First-principles data

crystal, symmetry, case, method, remark, result, experiment
IrRhPt6, P-6m2, -, PET-OMAD-S (machine-learned potential), -, elastic stiffness constant C44 33.08 GPa; Poisson's ratio (Hill) 0.393; polycrystalline P-wave velocity 4.242 km s⁻¹; transverse elastic wave velocity in the polycrystal 1.782 km s⁻¹; θ_D^el 244.6 K, -
monoclinic H2 K1 Na1 S2, Pm, under biaxial strain of -0.5% in the (001) plane, HSE06@PBE, -, theoretical smallest direct gap 3.896 eV, -
CeRhCd2In3, P-4m2, -, PBEsol, -, cell length a 4.609 Å; unit cell dimension c 7.451 Å; D_calc 8.521 g/cm3; mean nearest-neighbor separation 2.859 Å, -
RuSi, P63/mmc, -, PW91, -, theoretical E_g 0.00 eV, RuSi (P213): band gap 0.26 eV (electrical transport)
hexagonal Mg1 Te3 Zn2, P6_3mc, -, HSE06@PBE, -, theoretical E_g 2.26 eV, -
orthorhombic cobalt monosilicide, Pmmn, -, PBEsol, -, net spin moment 0.18 μB per atom, -
BAl2AsSb2, P3m1, -, PBE, -, compression modulus 64 GPa, -
trigonal Al3 As1 P2, P3m1, uniaxially strained by +0.75% along [0001], GFN1-xTB (tight binding), -, E_strained − E_unstrained 0.427 meV per atom; uniaxial stress (tension positive) 0.859 GPa, -
wurtzite aluminium nitride, -, "+1.5% (0001) biaxial strain, out-of-plane dimension fixed", PBE, -, E_strained − E_unstrained 7.092 meV per atom; average in-plane stress (tensile positive) 7.060 GPa, -
tetragonal Hg2 S1 Te1, P-4m2, "under uniaxial strain of +1.5% in the [001] direction, other dimensions fixed", PBEsol0, -, theoretical smallest direct gap 0.571 eV, -
TiWCN, P3, at 10 GPa, PBE, -, average volume per atom 10.6 Å3/atom, -
tetragonal Au2 Ca1 O4, I4_1/a, -, PW91, -, electron effective mass m* 2.25 m_0, -
monoclinic Bi1 Na6 O8 Sb1, P2, -, SevenNet-0 (machine-learned potential), without LO-TO splitting, top zone-centre optical mode 598 cm⁻¹, -
tetragonal Hf1 O8 Zr3, P-4m2, under biaxial strain of +3% in the (001) plane, PBE, -, electron effective mass m* 0.82 m_0, -
hexagonal gallium sesquiselenide, P6_122, 3 GPa, PET-OMat-S (machine-learned potential), -, average volume per atom 24.1 Å3/atom, Ga2Se3 (Cc) at ambient pressure: volume 24.56 Å³/atom (diffraction)
monoclinic Hf1 O8 W3, C2/m, -, LDA (VWN), -, mean density of states in a window of roughly ±0.4 eV centred on E_F 0.441 states/eV per atom, -